- HfVO4 [Pc], -2% biaxial strain in the (001) plane: PET-OMat-S (machine-learned potential) strain energy 9.708 meV atom⁻¹, average in-plane stress (tensile positive) -7.238 GPa
- GeSn2N4 [Pm]: HSE06@PBE calculated energy gap 1.67 eV
- AlIn3Sc3N7 [Cm], (001) biaxial strain, ε = +2%: r2SCAN meta-GGA calculated lowest direct band-gap energy E_dir 1.773 eV
- Ba2Sb2O5 [P21/c], (001) biaxial strain, ε = -1%: r2SCAN meta-GGA calculated lowest direct band-gap energy E_dir 2.056 eV
- GaInSSe [P3m1], (0001) biaxial strain, ε = +1.5%: PBE+D3(BJ) lattice parameter along the a axis 3.870 Å, lattice parameter c 15.97 Å, density 4.739 g/cm^3, ⟨d_NN⟩ 2.516 Å, min. Se–1NN distance 2.503 Å, longest Se–neighbour distance in the first coordination sphere 2.623 Å
- Mn2Ca2O5 [Pbam]: r2SCAN meta-GGA (remark: not the ground state) N(E) within ~0.4 eV of E_F 0.047 states/eV per atom, DOS spin polarization near E_F 99.99 %
- ordered Ta0.25Nb0.75N [Pmm2]: DFT (PBEsol) density 10.04 g/cm^3, ⟨d_NN⟩ 2.206 Å, lattice parameter along the a axis 2.886 Å, unit-cell parameter b 2.887 Å, lattice parameter c 10.23 Å, ⟨d_NN⟩ (N site, 6-fold coordination) 2.220 Å
- InSbSeTe2 [C2/m], in the unit cell of BiSbSeTe2: PBE+D3(BJ) N(E) within ~0.2 eV of E_F 0.265 states/eV per atom
- B2 CoAl [Pm-3m]: BLYP atomic volume 12.1 A^3/atom
- TcO2 [P21/c]: DFT (PBEsol) lattice parameter along the a axis 5.438 Å, unit-cell parameter b 4.753 Å, lattice parameter c 5.500 Å, density 6.907 g/cm^3, ⟨d_NN⟩ 1.943 Å, conventional unit cell angle β 118.5 deg; vs experimental value: a = 5.689, b = 4.755, c = 5.519 Å (neutron powder diffraction, on the paper's own axes), density = 6.9 g/cm³
- NiTiLa2O6 [Fm-3m]: DFT (PBEsol) atomic volume 11.6 A^3/atom
- InSc2Y3N6 [P2/m], under uniaxial strain of +1.5% in the [100] direction, other dimensions fixed: PW91 hole effective mass m_h* harmonically averaged over directions 0.488 m_e